Calculated properties

InGa5AlP7 [R3m] was studied in HSE06 hybrid DFT, where its computed electronic band gap equals 2.00 eV. Within DFT-LDA, tetragonal CaHgF<sub>4</sub> [#123] is found to have a computed electronic band gap of 2.50 eV. Within HSE06 hybrid DFT, orthorhombic Ta<sub>2</sub>NbAsP<sub>2</sub> [#38] (-1% uniaxial strain along [001]) is found to have a computed electronic band gap of 0.00 eV. GeSi3 [P-4m2] (+1.5% biaxial strain in the (001) plane, other dimensions held) was studied in sX-LDA, where its computed electronic band gap equals 0.67 eV. orthorhombic Sc<sub>3</sub>GeTe<sub>2</sub> [#71] was studied in HSE06 hybrid DFT, where its computed electronic band gap equals 0.00 eV. tetragonal ordered CaSe<sub>0.8</sub>Te<sub>0.2</sub> [#87] (-3% biaxial strain in the (001) plane, other dimensions held) was studied in MN15-L, where its computed electronic band gap equals 2.21 eV. As measured, unstrained AuIn2 (Fm-3m) has a band gap of 0 eV (a metal, no gap). Within SOGGA11, fluorite-type AuIn<sub>2</sub> (+1.5% uniaxial strain along [110], other dimensions held) is found to have a computed electronic band gap of 0.00 eV. Within HSE06 hybrid DFT, orthorhombic Y<sub>3</sub>Au<sub>3</sub>Ag<sub>3</sub>Al<sub>2</sub>Ga [#44] (+3.6% uniaxial strain along [001], other dimensions held) is found to have a computed electronic band gap of 0.00 eV. LuBiO3 [R-3] (at 2 GPa) was studied in r2SCANh, where its computed electronic band gap equals 3.62 eV. Measurements on In0.5Al0.5P (alloy, F-43m) find a smallest direct gap of 2.61 eV (film, 6e+17 carriers per cm³, p-type cladding layer in laser structure, photoreflectance). Within M11, rhombohedral ordered In<sub>0.5</sub>Al<sub>0.5</sub>P [#160] (+1% biaxial strain in the (11-20) plane) is found to have a computed electronic band gap of 6.75 eV. Measurements on unstrained TiSi (Pnma) find a band gap of 0 eV (metallic, no gap). Within DFT (PBEsol), FeB-type TiSi [#62] (+0.5% biaxial strain in the (001) plane) is found to have a computed electronic band gap of 0.00 eV. tetragonal Nb<sub>2</sub>Co<sub>2</sub>GaSb [#122] was studied in HSE06 hybrid DFT, where its computed electronic band gap equals 1.27 eV. Experimentally, unstrained GeBi4Te7 (layered, alternating Bi2Te3 quintuple and GeBi2Te4 septuple layers, PbBi4Te7 type, P-3m1) has a band gap of 0.17 eV (single crystal, 23 K, ARPES). GeBi4Te7 [P-3m1] (-0.8% uniaxial strain along [11-20]) was studied in DD-r2SCANH, where its computed electronic band gap equals 0.91 eV. BaY2O4 [Fd-3m] was studied in BEEF-vdW, where its computed electronic band gap equals 3.50 eV. Within HSE06 hybrid DFT, Pb3SnTe4 [R-3m] is found to have a computed electronic band gap of 0.94 eV. Within HSE06 hybrid DFT, orthorhombic Cs<sub>3</sub>TaO<sub>2</sub>S<sub>2</sub> [#44] is found to have a computed electronic band gap of 4.02 eV.